DFT results

1. Rb3Fe2CoF9 (space group P4/mmm): PBE+U magnetic moment per atom 0.3 Bohr magnetons per atom
2. CuAlCr4S8 (space group F-43m), +1% isotropic strain within the (111) plane: PBE0 magnetic moment per atom 0.9 Bohr magnetons per atom
3. HfMn (space group P-6m2): revPBE (remark: not the ground state) magnetic moment per atom 1.4 Bohr magnetons per atom
4. HFeO2 (space group Cmcm), relaxed from Cmcm: DFT (PBE) magnetic moment per atom 1.1 Bohr magnetons per atom
5. Mn2RuPtAs2 (space group Pmn2_1), in the Mn2RuPtP2 lattice: optB88-vdW magnetic moment per atom 1.0 Bohr magnetons per atom
6. FePtPdNi (space group Pmmm): r2SCAN meta-GGA magnetic moment per atom 1.3 Bohr magnetons per atom
7. Ag2CrOF4 (space group Cmc2_1): PBE+U magnetic moment per atom 0.2 Bohr magnetons per atom
8. CdI2-type FeBr2, -1% uniaxial deformation along [11-20]: DFT-LDA magnetic moment per atom 1.3 Bohr magnetons per atom [experiment: unstrained FeBr2 (P-3m1): saturation moment per atom 1.416 μB (in a saturating field, 4.2 K, magnetization above the metamagnetic transition at 3.15 T)]